First-principles data

Compound & Symmetry & Case & Theory & Result & experiment \\
\hline
PdAg2Sn4 & R-3m & - & r2SCAN meta-GGA & density 8.131 g/cc; mean distance to the closest neighbouring atom 2.784 Å; a-axis length 4.393 Å; c lattice constant 29.21 Å; average Ag-site bond length (8 nearest neighbors) 2.908 Å & - \\
Co2AgCu2In & P-6m2 & - & r2SCAN meta-GGA & density 9.207 g/cc; mean distance to the closest neighbouring atom 2.516 Å; a-axis length 4.345 Å; c lattice constant 5.159 Å; average Co-site bond length (14 nearest neighbors) 2.786 Å & - \\
LiCdInTe2Se & P1 & P1 ordering, 56% unlike pairs & HSE06 hybrid DFT & density 5.004 g/cc; mean distance to the closest neighbouring atom 2.650 Å; a-axis length 7.733 Å; lattice parameter b 7.732 Å; c lattice constant 7.737 Å & - \\
Hf4Nb4Mo & I4/mmm & - & r2SCAN meta-GGA & density 11.23 g/cc; mean distance to the closest neighbouring atom 2.808 Å; a-axis length 10.22 Å; c lattice constant 3.347 Å; average Hf-site bond length (14 nearest neighbors) 3.153 Å & - \\
Pb3Hg3S2Se4 & P-3m1 & - & DFT (PBEsol) & density 9.027 g/cc; mean distance to the closest neighbouring atom 2.888 Å; a-axis length 4.131 Å; c lattice constant 19.96 Å; average Hg-site bond length (6 nearest neighbors) 2.866 Å & - \\
In5SbS9 & P31m & - & r²SCAN+D3(BJ) & density 4.740 g/cc; mean distance to the closest neighbouring atom 2.536 Å; a-axis length 6.629 Å; c lattice constant 9.062 Å; d_avg (S site to first-shell neighbours) 2.691 Å & - \\
Nb4Mn4Ni4GaSi3 & P-43m & - & DFT (PBEsol) & density 8.107 g/cc; mean distance to the closest neighbouring atom 2.518 Å; a-axis length 5.855 Å; average Si-site bond length (8 nearest neighbors) 2.528 Å & - \\
Mg2Au2AsSb & P3m1 & - & DFT (PBEsol) & density 8.558 g/cc; mean distance to the closest neighbouring atom 2.704 Å; a-axis length 4.386 Å; average Mg-site bond length (14 nearest neighbors) 3.256 Å & - \\
Nb2TiWC4 & P3m1 & - & r2SCAN meta-GGA & density 7.592 g/cc; mean distance to the closest neighbouring atom 2.069 Å; a-axis length 3.606 Å; c lattice constant 9.041 Å; average W-site bond length (4 nearest neighbors) 2.096 Å & - \\
FeMo4CoAl6 & Amm2 & - & DFT (PBEsol) & density 6.484 g/cc; mean distance to the closest neighbouring atom 2.525 Å; a-axis length 6.285 Å; lattice parameter b 4.184 Å; c lattice constant 12.87 Å; d_avg (Mo site to first-shell neighbours) 2.786 Å & - \\
Ta2MoSi2C5 & P3m1 & P3m1 ordering, 21% unlike pairs & r2SCAN meta-GGA & density 7.704 g/cc; mean distance to the closest neighbouring atom 1.970 Å; a-axis length 3.210 Å; c lattice constant 27.73 Å & - \\
chlorine (Cl) & Cmce & - & r²SCAN+D3(BJ) & density 2.264 g/cc; c lattice constant 8.160 Å & density 2.09 g/cm³ (solid, solidified gas), a = 6.24, b = 4.48, c = 8.26 Å (113 K, diffraction, on the paper's own axes) \\
Fe5Ge & P-3m1 & - & DFT (PBEsol) & density 8.748 g/cc; mean distance to the closest neighbouring atom 2.410 Å; a-axis length 3.977 Å; c lattice constant 4.877 Å; average Ge-site bond length (14 nearest neighbors) 2.604 Å & - \\
Co4PdPt & Cm & - & DFT (PBEsol) & density 12.28 g/cc; mean distance to the closest neighbouring atom 2.497 Å; a-axis length 8.477 Å; lattice parameter b 2.607 Å; c lattice constant 7.213 Å; angle β between the conventional lattice vectors a and c 114.3 deg & - \\
Al3Se2 & R-3m & - & r2SCAN meta-GGA & density 4.011 g/cc; mean distance to the closest neighbouring atom 2.698 Å; a-axis length 3.704 Å; c lattice constant 24.96 Å; average Al-site bond length (6 nearest neighbors) 2.714 Å & - \\
PbSi4C3Ge2 & Imm2 & - & r²SCAN+rVV10 & density 5.160 g/cc; mean distance to the closest neighbouring atom 2.037 Å; a-axis length 3.152 Å; lattice parameter b 3.235 Å; c lattice constant 31.61 Å; average Pb-site bond length (2 nearest neighbors) 2.402 Å & - \\
NbMo2Pt2Ge6 & Cm & - & r2SCAN meta-GGA & density 10.54 g/cc; mean distance to the closest neighbouring atom 2.591 Å; a-axis length 9.169 Å; lattice parameter b 3.427 Å; c lattice constant 11.51 Å; angle β between the conventional lattice vectors a and c 104.7 deg & - \\
LiTiPtGa & P-43m & - & r2SCAN meta-GGA & density 9.150 g/cc; mean distance to the closest neighbouring atom 2.602 Å; a-axis length 6.145 Å & - \\
Al2W5 & R-3m & - & r2SCAN meta-GGA & density 14.82 g/cc; mean distance to the closest neighbouring atom 2.643 Å; a-axis length 4.461 Å; c lattice constant 18.98 Å; average Al-site bond length (8 nearest neighbors) 2.750 Å & - \\
Fe2NiRhGe8 & Immm & - & DFT (PBEsol) & density 6.884 g/cc; mean distance to the closest neighbouring atom 2.302 Å; a-axis length 6.152 Å; lattice parameter b 8.178 Å; c lattice constant 8.193 Å; average Rh-site bond length (6 nearest neighbors) 2.401 Å & - \\
ScTiPt & P-62m & - & r2SCAN meta-GGA & density 8.597 g/cc; mean distance to the closest neighbouring atom 2.630 Å; a-axis length 6.592 Å; c lattice constant 4.432 Å; d_avg (Pt site to first-shell neighbours) 2.666 Å & - \\
Hf3N2 & R-3c & - & r2SCAN meta-GGA & density 13.63 g/cc; mean distance to the closest neighbouring atom 2.230 Å; a-axis length 5.556 Å; c lattice constant 15.41 Å; average Hf-site bond length (4 nearest neighbors) 2.247 Å & - \\
SrLi2Ni & Cmcm & - & r2SCAN meta-GGA & density 2.969 g/cc; mean distance to the closest neighbouring atom 2.733 Å; a-axis length 4.156 Å; lattice parameter b 10.78 Å; c lattice constant 7.998 Å; average Ni-site bond length (6 nearest neighbors) 2.643 Å & - \\
ordered YSc0.5In0.5N2 & Pmmm & - & r2SCAN meta-GGA & density 6.070 g/cc; mean distance to the closest neighbouring atom 2.351 Å; a-axis length 3.376 Å; lattice parameter b 4.740 Å; c lattice constant 6.730 Å; average In-site bond length (6 nearest neighbors) 2.423 Å & - \\